DFT results

Q: What does PET-OMat-S (machine-learned potential) give for MgGe2 in R-3m?
A: The elastic constant C44 is 24.57 GPa, the Poisson's ratio (Hill average) is 0.256, the longitudinal speed of sound in a polycrystal is 4.396 km/s, the transverse speed of sound in a polycrystal is 2.518 km/s and the elastic Debye temperature is 300.0 K.

Q: What does PET-OMAD-S (machine-learned potential) give for BeZn2SeTe2 in No. 156?
A: The energy of formation is -0.5 eV/atom.

Q: What does PBEsol give for Zr4FeCu3 in No. 123?
A: The transverse speed of sound in a polycrystal is 2.055 km/s and the elastic Debye temperature is 271.8 K.

Q: What does PBEsol give for ScIr2Al in No. 225 (on the lattice of ScIr2Cd)?
A: The density of states within about 0.2 eV of the Fermi level is 0.109 states/eV per atom, the shear modulus (Hill average) is 83.23 GPa, the Young's modulus (Hill average) is 207.7 GPa, the elastic constant C11 is 243.8 GPa, the elastic constant C12 is 83.57 GPa and the elastic constant C44 is 85.38 GPa.

Task: estimate the HSE06 result for CdHg3MgSe5 in Imm2.
Answer: calculated band gap 0.8 eV

Task: estimate the EAM (force field) result for Ta2Co3Ag2 in No. 160 (remark: without LO-TO splitting).
Answer: top optical phonon 254 cm-1

Q: What does r²SCAN+D3(BJ) give for VO2 in Fmm2 (on the lattice of TaO2)?
A: The mean distance to the nearest neighbour is 2.019 Å and the mean distance from the V site to its 6 nearest neighbours is 2.028 Å.

Task: estimate the HSE06 result for BiS2 (bismuth disulfide) in No. 12 (at 4 GPa).
Answer: volume 22 Å³/atom

Task: estimate the PET-MAD-S 1.6 (machine-learned potential) result for Rb2Cd2AsBi in No. 99.
Answer: lowest optical phonon at the zone centre (negative if imaginary) 46.37 cm⁻¹

Task: estimate the r²SCAN result for ordered CdS0.25Se0.5Te0.25 in No. 119.
Answer: energy of formation -0.6 eV/atom

Q: What does rVV10 give for C4H9Cl2F3O3PTeSb in No. 14?
A: The bulk modulus is 16 GPa.

Q: What does vdW-DF-cx give for Pb4HgSeTe4 in No. 139 (remark: doubtful: it includes the strain energy of another functional's geometry)?
A: The energy of formation is -0.3 eV/atom.

Q: What does PET-MAD-S 1.6 (machine-learned potential) give for In3Ga4P3Sb4 in No. 160 (+0.75% uniaxial strain along [0001])?
A: The volume is 28 Å³/atom.

Task: estimate the LDA result for MoCoGaC in P-6m2.
Answer: calculated band gap 0.0 eV

Task: estimate the SOGGA result for Y2S3 in P21/m.
Answer: volume 24 Å³/atom

Experimentally, ZnTe (F-43m) at ambient pressure has a volume of 28.22 Å³/atom (diffraction).
Q: What does r²SCAN give for ZnTe in P6422 (at 2 GPa)?
A: The volume is 25 Å³/atom.

Experimentally, CdSiO3 (phase not stated) has a formation enthalpy of -283.9 kcal/mol (298 K).
Task: estimate the PBEsol result for CdSiO3 (cadmium metasilicate) in No. 167.
Answer: energy of formation -2.0 eV/atom

Task: estimate the PBEsol+DMFT result for MgPt4PdSb in No. 123 (-0.75% biaxial strain in the (001) plane).
Answer: largest lasting moment of a d shell in the paramagnet 0.017 μB, largest instantaneous moment of a d shell 0.656 μB and mass enhancement of the quasiparticles 1.006

Task: estimate the r²SCAN result for ZnPbF6 in No. 147 (remark: doubtful: it includes the strain energy of another functional's geometry).
Answer: energy of formation -2.2 eV/atom

When unstrained KSmO2 (α-NaFeO2 type, R-3m) is measured, a = 3.55, c = 18.55 Å (X-ray powder diffraction) and the density is 5.43 g/cm³ (powder, directly measured, not X-ray density).
Task: estimate the PBEsol result for KSmO2 in No. 166 (+0.75% uniaxial strain along [11-20]).
Answer: lattice constant c 18.38 Å, density 5.528 g/cm³, mean distance to the nearest neighbour 2.453 Å, shortest distance from K to its first shell of neighbours 2.791 Å, longest distance from K to its first shell of neighbours 2.803 Å and mean transverse strain -0.185 %

Q: What does PET-OMat-S (machine-learned potential) give for HfTi5Sn4 in P4/m?
A: The elastic constant C44 is 68.87 GPa, the Poisson's ratio (Hill average) is 0.275, the longitudinal speed of sound in a polycrystal is 4.886 km/s, the transverse speed of sound in a polycrystal is 2.724 km/s and the elastic Debye temperature is 332.5 K.

Q: What does PET-OMat-S (machine-learned potential) give for Zr3Pt in Cmcm?
A: The energy of formation is -0.6 eV/atom.

Q: What does r²SCAN give for ZrNi2Ge in No. 194?
A: The volume is 14 Å³/atom.

Q: What does PBEsol give for PbZn4Te5 in I4/mmm?
A: The density of states within about 0.2 eV of the Fermi level is 0.391 states/eV per atom.